As measured, Pt (Fm-3m) has a volume of 15.08 Å³/atom (diffraction). Within GFN1-xTB (tight binding), fcc platinum is found to have a volume of 17.3 Å3/atom. Measurements on unstrained ZrO2 (Pca21) find a volume of 11.28 Å³/atom (diffraction). ZrO2 (Pca21) (+2% biaxial strain in the (001) plane) was studied in PET-MAD-S 1.6 (machine-learned potential), where its volume equals 11.7 Å3/atom. Within PET-MAD-S 1.6 (machine-learned potential), In2AlAs2Sb (P3m1) (at 3 GPa) is found to have a volume of 27.2 Å3/atom. Al₃Ta₃N₈ (Pm) was studied in SevenNet-l3i5 (machine-learned potential), where its volume equals 13.6 Å3/atom. When NaPt2 (Fd-3m) at ambient pressure is measured, the volume is 17.45 Å³/atom (diffraction). C15 NaPt2 (Fd-3m) (at 2.5 GPa) was studied in PW91, where its volume equals 17.9 Å3/atom. Within PBE+U, KErMnO4 (P4/nmm) is found to have a volume of 13.1 Å3/atom. Measurements on ScAuGe (P63mc) find a volume of 18.34 Å³/atom (diffraction). ScAuGe (P6₃mc) was studied in PBEsol, where its volume equals 18.2 Å3/atom. Measurements on unstrained Hf (P63/mmc) find a volume of 22.38 Å³/atom (diffraction). alpha-hafnium ((101̄0) biaxial strain, ε = -0.75%) was studied in PBEsol, where its volume equals 21.3 Å3/atom. Experiment gives RbF (Fm-3m) a volume of 22.43 Å³/atom (diffraction). rubidium fluoride (Fm3̄m) was studied in SCAN, where its volume equals 22.1 Å3/atom. Measurements on Rh2MnSn (Fm-3m) find a volume of 15.20 Å³/atom (diffraction). Within PBEsol, Heusler Rh2MnSn (Fm-3m) is found to have a volume of 14.9 Å3/atom. In experiments on unstrained Cd2Ta2O7 (Fd-3m), the volume is 12.71 Å³/atom (diffraction). cadmium pyrotantalate (Fd3̄m) (+3% [110] uniaxial strain) was studied in PBEsol, where its volume equals 12.9 Å3/atom. Within rigid-ion Morse (force field), MgZn2O3 (P-3m1) is found to have a volume of 9.2 Å3/atom. HfZrTiN₃ (P3m1) (+1% [0001] uniaxial strain) was studied in PET-MAD-S 1.6 (machine-learned potential), where its volume equals 11.2 Å3/atom. Within PET-MAD-S 1.6 (machine-learned potential), Nb₂CSi (Pmmn) is found to have a volume of 14.0 Å3/atom. Within SevenNet-0 (machine-learned potential), W₅Ge₃ (P6₃/mcm) ((101̄0) biaxial strain, ε = -0.5%) is found to have a volume of 15.7 Å3/atom. Within PBEsol, Li₂NbBiO₆ (R3) (R3 ordering, 54% unlike pairs) is found to have a volume of 11.9 Å3/atom. FeCo₂Ni₄Au (Pmm2) was studied in EAM (force field), where its volume equals 11.8 Å3/atom. Within PBEsol, Fe₃Co₂Pt (P3̄m1) is found to have a volume of 11.9 Å3/atom. double perovskite barium manganese tungstate was studied in PET-OMat-S (machine-learned potential), where its volume equals 14.5 Å3/atom. Within PBEsol, TaWGe (P3m1) is found to have a volume of 16.9 Å3/atom. CrMoN₂ (P3̄m1) ((0001) biaxial strain, ε = +1.2%) was studied in PET-OMat-S (machine-learned potential), where its volume equals 9.4 Å3/atom. Li12EuZn (Fm-3c) was studied in PBE+U, where its volume equals 22.0 Å3/atom. Cd2ZnSe3 (I-4m2) was studied in MS2, where its volume equals 26.4 Å3/atom. Experimentally, SrTiO3 (Pm-3m) has a volume of 11.91 Å³/atom (diffraction). cubic SrTiO3 (Pm-3m) was studied in r²SCAN, where its volume equals 12.0 Å3/atom. Heusler VMn₂Al was studied in BLYP (remark: doubtful), where its volume equals 12.7 Å3/atom. L10 PtPd (P4/mmm) ((001) biaxial strain, ε = -1.5%) was studied in revTPSS, where its volume equals 14.6 Å3/atom. Within PBEsol, SrCaNCl (R3m) is found to have a volume of 20.4 Å3/atom. As measured, Sr3P2O8 (R-3m) has a volume of 12.76 Å³/atom (diffraction). Within WC, α-Sr₃P₂O₈ is found to have a volume of 12.5 Å3/atom. Within PBE, HfMoN₂ (P3̄m1) is found to have a volume of 11.0 Å3/atom. SnWO₅ (I4mm) was studied in PBEsol, where its volume equals 18.5 Å3/atom. NaTi₂CAs (P4mm) (-2.4% [100] uniaxial strain) was studied in MACE-MPA-0 (machine-learned potential), where its volume equals 19.8 Å3/atom. When PtMn (P4/mmm) is measured, the volume is 14.66 Å³/atom (diffraction). Within optB88-vdW, L10 PtMn (remark: not the ground state) is found to have a volume of 15.0 Å3/atom.